Calculated properties

[r2SCAN meta-GGA] potassium metaantimonate [Fd3̄m, No. 227]: average volume per atom = 14.4 Å3/atom [measured: KSbO3 (R-3): volume 15.11 Å³/atom (diffraction)]
[r2SCAN meta-GGA] Ac₆Ba₂N₇ [R3̄m, No. 166]: average volume per atom = 23.9 Å3/atom
[r2SCAN meta-GGA] TiO [P-62m]: average volume per atom = 10.3 Å3/atom [measured: TiO (Fm-3m): volume 9.89 Å³/atom (diffraction)]
[HSE06+D3] bismuth pentafluoride [Cmc2₁, No. 36]: average volume per atom = 16.0 Å3/atom [measured: BiF5 (I4/m): volume 15.26 Å³/atom (diffraction)]
[r2SCAN meta-GGA] ordered CoGe₀.₃Si₀.₇ [Pmc2₁, No. 26]: average volume per atom = 11.9 Å3/atom
[r2SCAN+rVV10] K2MgP2S6 [P21/c]: average volume per atom = 24.3 Å3/atom
[r2SCAN meta-GGA] In₃N₄Zn₃ [R3m, No. 160]: average volume per atom = 16.2 Å3/atom
[r2SCAN+rVV10] Na3Ba2Th3F18 [Im-3m]: average volume per atom = 14.9 Å3/atom